Computed values

Within LDA+U, Ta3NbN4O4 [Cm] is found to have a calculated minimum direct band gap of 2.174 eV.

Within r2SCAN meta-GGA, WMoSTe3 [P3m1] (+2.4% uniaxial strain along [1-100], other dimensions held) (remark: doubtful: the gap is so narrow that the bands may be crossed or inverted) is found to have a calculated minimum direct band gap of 0.190 eV.

CdS [No. 186] was studied in WC, where its calculated minimum direct band gap equals 1.013 eV. In experiments on CdS (F-43m), the band gap is 2.5 eV.

Within GW (G₀W₀@PBE), MgCaGe [No. 216] is found to have a calculated minimum direct band gap of 1.628 eV.

Within PBE0@PBE, α-CaF2 (-1% uniaxial deformation along [001]) is found to have a calculated minimum direct band gap of 10.26 eV. In experiments on unstrained CaF2 (Fm-3m), the smallest direct gap is 12.1 eV (far-UV reflectance).

Within HSE06@PBE, ZnSnSi2O6 [No. 15] is found to have a calculated minimum direct band gap of 4.309 eV.

Within HSEsol, Na2O [No. 224] is found to have a calculated minimum direct band gap of 1.811 eV.

Ga3P2As [Cc] (-2% biaxial strain in the (001) plane) was studied in DFT-LDA, where its calculated minimum direct band gap equals 1.261 eV.

Within HSE06@PBE, Zn4S3Se [No. 156] (+1.2% shear deformation between [0001] and [1-100]) is found to have a calculated minimum direct band gap of 2.468 eV.

Ge3Si3N8 [R3] (+1.5% uniaxial strain along [0001]) was studied in r2SCAN meta-GGA, where its calculated minimum direct band gap equals 3.615 eV.

Within WC, tetragonal TiPbO3 [No. 99] (at 2.5 GPa) is found to have a calculated minimum direct band gap of 1.894 eV.

An atomically thin sheet of SnZrS4 (strained -1% along both in-plane axes) was studied in HSE06@PBE, where its calculated minimum direct band gap equals 1.833 eV.